Simulation summary

With PBEsol, we obtain for a neutral O interstitial in ZrTiH4 [C2/m] (24-atom cell) a DOS within ~0.4 eV of EF of 0.348 states/eV per atom.
Calculations on the (100) surface of WTi [Cmmm, No. 65] (7.8 Å slab) with r2SCAN+SOC yield an E_vac − EF of 3.80 eV.
Calculations on the (001) surface of InAs (indium arsenide) [Pa-3, No. 205] (3.8 Å slab) with r2SCAN yield a surface energy σ of 0.32 J/m^2. Experiment gives InAs (F-43m) a surface energy of 0.43 J/m² (single crystal, (110) face, indentation).
With vdW-DF-C09, we obtain for hcp lithium metal [P63/mmc, No. 194] a DOS within ~0.4 eV of EF of 0.473 states/eV per atom, a free-carrier plasma energy averaged over all directions of 6.554 eV, a ħω_p,ab of 6.526 eV, an intraband plasma energy for polarisation parallel to the c axis of 6.612 eV, a direction-averaged ρλ of 9.604 10⁻¹⁶ Ω m² and a resistivity–mean free path product in the basal plane of 9.539 10⁻¹⁶ Ω m². Measurements on Li (Im-3m) find a plasma energy of 6.4 eV (by fitting optical data) and a plasma energy of 6.4 eV (Drude fit to optical data).
Calculations on a neutral interstitial lithium atom in ordered Sn0.5Ge1.5SiN4 [Imm2, No. 44] (28 atoms/cell) with r2SCAN yield a computed widest band gap in the vicinity of the Fermi level of 2.294 eV and a computed energy of the lowest unoccupied state relative to the highest occupied state of 0.000 eV.
With PBEsol, we obtain for a tin-for-phosphorus substitution (next to 3 Ga and 1 In) in Ga2InP3 [Cm, No. 8] (biaxially strained by -3.6% in the (11-20) plane ({110} in cubic notation), substituted fraction 1/12) (remark: doubtful: it includes the strain energy of another functional's geometry) a substitution energy E_sub of 2.01 eV.
With SevenNet-l3i5 (machine-learned potential), we obtain for AgK2As [Cmcm, No. 63] a mean atomic volume of 30.9 Å3/atom. In the lab, AgK2As (C2221) shows a volume of 29.86 Å³/atom (diffraction).
Calculations on ordered Si1.5Ge1.5N4 [R-3m, No. 166] with PBE+D3(BJ) (remark: doubtful: it includes the strain energy of another functional's geometry) yield an enthalpy of formation of -0.64 eV per atom.
With PET-MAD-S 1.6 (machine-learned potential), we obtain for Cu2GaBS4 [I-4] a mean atomic volume of 16.3 Å3/atom.
With r2SCAN, we obtain for a neutral O vacancy (next to 1 W) in WO3 [P4/nmm] (32-atom cell) (remark: doubtful) a total spin moment ms of the cell of 0.418 μ_B and a maximum atom-resolved spin moment of 0.060 μ_B.
With MACE-MPA-0 (machine-learned potential), we obtain for the (100) surface of GeSc2Te4 [I-4m2, No. 119] (8.7 Å slab) a surface energy σ of 0.21 J/m^2.
With PBEsol, we obtain for a neutral gallium vacancy defect in ordered Ga0.25Al0.75N [P-42m, No. 111] (biaxially strained by -3% in the (001) plane, cell of 32 atoms) a mean outward relaxation of the nearest neighbours around the defect of 0.123 Å and a largest displacement of a host atom of 0.125 Å.
With r2SCAN, we obtain for InSc5N6 [C2/m, No. 12] a shortest interatomic distance of 2.204 Å.
Calculations on the (11-20) surface of PbSrTe2 [R-3m, No. 166] (7.1 Å slab) with HSE06@PBE yield an ionisation energy of 4.40 eV.
With PBE, we obtain for AlRu2Nb [P4/mmm, No. 123] a min. optical phonon freq. at Γ (imag. as negative) of 151.9 cm⁻¹.
With PBE+D4, we obtain for the (11-20) surface of Ga2Al3As4Sb [R3m] (6.1 Å film) (remark: doubtful: it includes the strain energy of another functional's geometry) a surface energy σ of 0.87 J/m^2.